Calculated properties

crystal	space group	case	lab value	theory	remark	result
rock-salt TiN	-	-	C44 163 GPa (cubic), Poisson's ratio 0.23 (298 K), longitudinal speed of sound 9.4 km/s (Brillouin scattering), transverse speed of sound 5.72 km/s (Brillouin scattering), Debye temperature 636 K (B1, calorimetric, computed per mole of metal atoms, not per mole of all atoms, low-temperature specific heat)	PBE	-	elastic constant C44 163.8 GPa; Poisson's ratio (Hill average) 0.226; longitudinal speed of sound in a polycrystal 9.907 km/s; transverse speed of sound in a polycrystal 5.897 km/s; elastic Debye temperature 914.8 K
YAlN2	P4/mmm	at 3 GPa	-	PET-OMAD-S (machine-learned potential)	-	elastic constant C44 135.0 GPa
BiInAsSb	R3m	-	-	MACE-MPA-0 (machine-learned potential)	-	elastic constant C44 26.62 GPa; Poisson's ratio (Hill average) 0.374; longitudinal speed of sound in a polycrystal 2.779 km/s; transverse speed of sound in a polycrystal 1.245 km/s; elastic Debye temperature 137.2 K
Ba2Zr2Ti3O12	R-3	-	-	rigid-ion Morse (force field)	-	elastic constant C44 61.52 GPa; Poisson's ratio (Hill average) 0.322; longitudinal speed of sound in a polycrystal 6.374 km/s; transverse speed of sound in a polycrystal 3.264 km/s; elastic Debye temperature 460.0 K
ScAl3O6	R3	-	-	MACE-MPA-0 (machine-learned potential)	-	elastic constant C44 106.0 GPa; Poisson's ratio (Hill average) 0.268; longitudinal speed of sound in a polycrystal 9.528 km/s; transverse speed of sound in a polycrystal 5.368 km/s; elastic Debye temperature 841.2 K
CSi3	P3m1	-	-	PET-OMat-S (machine-learned potential)	-	elastic constant C44 68.05 GPa
Ag2InGaSe4	I-4	-	-	PBEsol	-	elastic constant C44 21.74 GPa; Poisson's ratio (Hill average) 0.370; longitudinal speed of sound in a polycrystal 3.697 km/s; transverse speed of sound in a polycrystal 1.681 km/s; elastic Debye temperature 191.1 K
HfTa2Nb2N5	R-3m	-	-	PET-OMat-S (machine-learned potential)	-	elastic constant C44 152.0 GPa
Mg2ZrHfO6	P4/mmm	-	-	SevenNet-l3i5 (machine-learned potential)	-	elastic constant C44 40.23 GPa; Poisson's ratio (Hill average) 0.320; longitudinal speed of sound in a polycrystal 7.063 km/s; transverse speed of sound in a polycrystal 3.632 km/s; elastic Debye temperature 504.8 K
Ba3Fe2O5Se	P4/mmm	-	-	MACE-MPA-0 (machine-learned potential)	-	elastic constant C44 23.86 GPa; Poisson's ratio (Hill average) 0.314; longitudinal speed of sound in a polycrystal 4.733 km/s; transverse speed of sound in a polycrystal 2.463 km/s; elastic Debye temperature 314.7 K
SnSi6Ge7	R3	-	-	PET-OMat-S (machine-learned potential)	-	elastic constant C44 42.73 GPa; Poisson's ratio (Hill average) 0.213; Vickers hardness (empirical estimate) 7.197 GPa; longitudinal speed of sound in a polycrystal 5.631 km/s; transverse speed of sound in a polycrystal 3.398 km/s; elastic Debye temperature 394.1 K
Na2FeCoAs2	P-4m2	-	-	PET-OMat-S (machine-learned potential)	-	elastic constant C44 24.17 GPa
FePd4	R-3m	-	-	MACE-MPA-0 (machine-learned potential)	-	elastic constant C44 48.42 GPa; Poisson's ratio (Hill average) 0.338; longitudinal speed of sound in a polycrystal 4.599 km/s; transverse speed of sound in a polycrystal 2.273 km/s; elastic Debye temperature 308.4 K
rock-salt LuS	-	-	-	LDA	-	elastic constant C44 25.37 GPa; Poisson's ratio (Hill average) 0.302; longitudinal speed of sound in a polycrystal 4.558 km/s; transverse speed of sound in a polycrystal 2.425 km/s; elastic Debye temperature 306.8 K
rock-salt CaO	Fm-3m	-	C44 80.6 GPa (cubic)	PBE	-	elastic constant C44 74.96 GPa
CoPtFe	P3m1	-	-	EAM (force field)	-	elastic constant C44 43.95 GPa; Poisson's ratio (Hill average) 0.375; longitudinal speed of sound in a polycrystal 4.158 km/s; transverse speed of sound in a polycrystal 1.862 km/s; elastic Debye temperature 270.9 K
GaP	R-3m	-	GaP (F-43m): Poisson's ratio 0.31 (single crystal), Knoop hardness 9.45 GPa (25 g load, varies by ±1550 MPa with indenter orientation), longitudinal speed of sound 6.3 km/s, transverse speed of sound 3.75 km/s; GaP (zincblende, F-43m): Debye temperature 450 K	PET-OMat-S+D3(BJ) (machine-learned potential)	-	elastic constant C44 41.25 GPa; Poisson's ratio (Hill average) 0.234; Vickers hardness (empirical estimate) 7.270 GPa; longitudinal speed of sound in a polycrystal 5.803 km/s; transverse speed of sound in a polycrystal 3.421 km/s; elastic Debye temperature 413.6 K
KSr2AsI2	P-6m2	-	-	PET-OMAD-S (machine-learned potential)	-	elastic constant C44 14.54 GPa
Sr2MnOsO6	P4/mmm	-	-	PET-OMat-S (machine-learned potential)	-	elastic constant C44 70.62 GPa
ScY2N3	P-3m1	-	-	PBEsol	doubtful	elastic constant C44 137.4 GPa; Poisson's ratio (Hill average) 0.203; longitudinal speed of sound in a polycrystal 8.077 km/s; transverse speed of sound in a polycrystal 4.931 km/s; elastic Debye temperature 685.1 K
Co2AlGa	Fm-3m	-	-	PBEsol	-	elastic constant C44 141.2 GPa; Poisson's ratio (Hill average) 0.290; longitudinal speed of sound in a polycrystal 6.457 km/s; transverse speed of sound in a polycrystal 3.509 km/s; elastic Debye temperature 518.9 K
Hg3Zn2CdS3Se3	P31m	-	-	PET-OMAD-S (machine-learned potential)	-	elastic constant C44 15.27 GPa; Poisson's ratio (Hill average) 0.359; longitudinal speed of sound in a polycrystal 3.534 km/s; transverse speed of sound in a polycrystal 1.658 km/s; elastic Debye temperature 190.9 K
GaInN2	R-3m	-	-	PET-MAD-S 1.6 (machine-learned potential)	-	elastic constant C44 104.1 GPa; Poisson's ratio (Hill average) 0.309; longitudinal speed of sound in a polycrystal 6.475 km/s; transverse speed of sound in a polycrystal 3.402 km/s; elastic Debye temperature 509.6 K
Cu2GaInO4	P-3m1	-	-	MACE-MPA-0 (machine-learned potential)	-	elastic constant C44 27.28 GPa
Rh	Fm-3m	-	C44 184.1 GPa (single crystal, 300 K), Poisson's ratio 0.27, longitudinal speed of sound 6 km/s (polycrystal), transverse speed of sound 3.64 km/s (polycrystal), Debye temperature 480 K (low-temperature value)	optB88-vdW	-	elastic constant C44 176.0 GPa; Poisson's ratio (Hill average) 0.257; longitudinal speed of sound in a polycrystal 6.093 km/s; transverse speed of sound in a polycrystal 3.485 km/s; elastic Debye temperature 475.7 K
cubic CsSnCl3	-	-	-	MS2	-	elastic constant C44 5.80 GPa; Poisson's ratio (Hill average) 0.311; longitudinal speed of sound in a polycrystal 3.302 km/s; transverse speed of sound in a polycrystal 1.730 km/s; elastic Debye temperature 177.4 K
Ag3NbSe4	P-43m	-	-	PBE+D3(BJ)-ATM	-	elastic constant C44 6.61 GPa
Ga2AlSb2As	P3m1	-	-	PET-OMat-S (machine-learned potential)	-	elastic constant C44 27.53 GPa; Poisson's ratio (Hill average) 0.242; Vickers hardness (empirical estimate) 4.724 GPa; longitudinal speed of sound in a polycrystal 4.360 km/s; transverse speed of sound in a polycrystal 2.544 km/s; elastic Debye temperature 277.4 K
GaAl5N4As2	P3m1	-	-	PET-OMAD-S (machine-learned potential)	-	elastic constant C44 50.40 GPa; Poisson's ratio (Hill average) 0.323; longitudinal speed of sound in a polycrystal 6.793 km/s; transverse speed of sound in a polycrystal 3.472 km/s; elastic Debye temperature 481.1 K
CuFeZr2O6	R3	-	-	rigid-ion Morse (force field)	-	elastic constant C44 63.62 GPa; Poisson's ratio (Hill average) 0.290; longitudinal speed of sound in a polycrystal 6.520 km/s; transverse speed of sound in a polycrystal 3.547 km/s; elastic Debye temperature 524.0 K
ZnPbPAs	P3m1	-	-	PBEsol	-	elastic constant C44 14.50 GPa
Sn3As4	P63/m	-	-	PET-MAD-S 1.6 (machine-learned potential)	-	elastic constant C44 13.54 GPa